ScCu4In (F-43m) / DFT (r2SCAN) / volume: 14.4 Å³/atom
Mg2Ti3O8 (P6_3mc) / r²SCANh / volume: 10.8 Å³/atom
NdAsTe (Pnma) / r²SCANh / volume: 27.3 Å³/atom
Sc4BiS2 (Cmcm) / r²SCAN+rVV10 / volume: 20.6 Å³/atom
ZrS (zirconium monosulfide) (P4/nmm) / DFT (r2SCAN) / volume: 18.0 Å³/atom; vs lab value: volume 19.88 Å³/atom (diffraction)
LuGaGe2 (P4/mmm) / DFT (r2SCAN) / volume: 18.7 Å³/atom
AgTa2Te4 (Pm) / DFT (r2SCAN) / volume: 26.3 Å³/atom
ordered ZnTe0.25S0.75 (P-43m) / r²SCAN+rVV10 / volume: 21.4 Å³/atom
monticellite (calcium magnesium orthosilicate) (Pnma) / hybrid DFT (HSE06) / volume: 12.2 Å³/atom; vs lab value: volume 12.20 Å³/atom (diffraction)
Y16Mo15O48Te (P-1) / r²SCAN+U / volume: 12.5 Å³/atom
InAlTe3 (Cc) / DFT (r2SCAN) / volume: 34.9 Å³/atom
MnCo (P4/nmm) / DFT (r2SCAN) / volume: 12.3 Å³/atom
Cu23VO24 (P-1) / r²SCAN+U / volume: 10.8 Å³/atom
kotulskite (palladium monotelluride) / DFT (LDA) / volume: 20.5 Å³/atom; vs lab value: volume 21.17 Å³/atom (diffraction)
AlI3Cl6 (C2/c) / DFT (r2SCAN) / volume: 35.1 Å³/atom; vs lab value: volume 32.59 Å³/atom (diffraction)
Cd2ZnTe2Se (Cc) / r²SCAN+rVV10 / volume: 30.1 Å³/atom
Ne63Cl (Fm-3m) / rev-vdW-DF2 / volume: 22.5 Å³/atom
Cu8CoAl15O32 (C2/m) / r²SCAN+U / volume: 9.3 Å³/atom
Cu7FeV8O32 (Cm) / r²SCAN+U+rVV10 / volume: 10.5 Å³/atom
ordered Hf0.2Zr0.8N (R-3m) / DFT (r2SCAN) / volume: 12.1 Å³/atom
Sn24Ge7WTe32 (R3m) / r²SCAN+rVV10 / volume: 30.9 Å³/atom
MgFeP4O12 (C2/c) / r²SCAN+U / volume: 12.0 Å³/atom
Na2GaBO4 (I-4) / DFT (r2SCAN) / volume: 10.6 Å³/atom
Gd2ZrO5 (P2_1/c) / hybrid DFT (HSE06) / volume: 13.8 Å³/atom